Simulation summary

monoclinic NbO4Ti [P21, #4] by PBE → D(E) averaged from about 0.4 eV below to about 0.4 eV above E_F 0.449 states/eV per atom, spin polarization P close to the Fermi level 38.29 %, largest single-site spin moment (m_max) 0.362 μB
GaP, biaxially strained by +2% in the (110) plane, cell otherwise fixed by revPBE → hole effective mass (harmonic mean over directions) 0.210 m_0; vs experimental value: unstrained GaP (cubic, F-43m): hole mass 0.6 m_e
ilmenite-type AgO3Sb by PBE → a 5.419 Å, c-axis length 16.98 Å, ρ 6.405 g cm⁻³, ⟨d_NN⟩ 2.100 Å; vs experimental value: a = 5.327 Å (powder, X-ray diffraction)
cubic O3PbTi [Pm-3m, #221] by PBE (remark: without LO-TO splitting) → ω_max(Γ) 462 cm-1; vs experimental value: O3PbTi (tetragonal perovskite, P4mm): highest zone-centre phonon 626.8 cm⁻¹ (ceramic, 300 K, unpolarised Raman)
monoclinic Cl6Mg2Zn [C2/m, #12], under biaxial strain of +2% in the (001) plane by MACE-MPA-0+D3(BJ) (machine-learned potential) → strain energy E_s 4.973 meV/atom, mean in-plane normal stress in the tension-positive convention 1.789 GPa
B2 AlNi [Pm-3m, #221], under uniaxial strain of -2% in the [111] direction by LDA → mean atomic volume 11.2 Å3/atom; vs experimental value: unstrained AlNi (Pm-3m): volume 11.96 Å³/atom (diffraction)
KAgAlF5 [Pmmm], +3.38% shear strain between [001] and [100] by GW (G₀W₀@PBE) → computed electronic band gap 6.86 eV
tetragonal Al4Sr [I4/mmm, #139] by PBE+D3(BJ) (remark: without LO-TO splitting) → ω_max(Γ) 376 cm-1
orthorhombic GePdPt [Amm2, #38] by PBEsol (remark: without LO-TO splitting) → ω_max(Γ) 252 cm-1
tetragonal CdHgS2 [P-4m2, #115] by BLYP (remark: doubtful: the gap is so narrow that the bands may be crossed or inverted) → computed minimum direct band gap 0.140 eV
tetragonal Cd5Se2Te3 [I-4m2, #119], at 2 gigapascals by PBE → hole effective mass (harmonic mean over directions) 0.145 m_0
monoclinic AlGa3N4 [Cm, #8] by PBE → low-frequency dielectric constant 10.3
monoclinic CGe3 [C2/m, #12], under biaxial strain of +2% in the (010) plane by SevenNet-0 (machine-learned potential) → strain energy E_s 2.749 meV/atom, mean in-plane normal stress in the tension-positive convention 1.196 GPa
Ga5AlAs6 [Cm] by PBEsol → a 20.89 Å, cell length b 4.028 Å, c-axis length 6.963 Å, ρ 4.960 g cm⁻³, ⟨d_NN⟩ 2.462 Å, conventional unit cell angle β 109.4 deg
3R-MoSSe [R3m], +3% uniaxial strain along [11-20] by vdW-DF2 → computed minimum direct band gap 1.173 eV
trigonal Ge3SSeTe [P3m1, #156], keeping the Sn3SSeTe lattice by LDA+SOC → computed electronic band gap 0.63 eV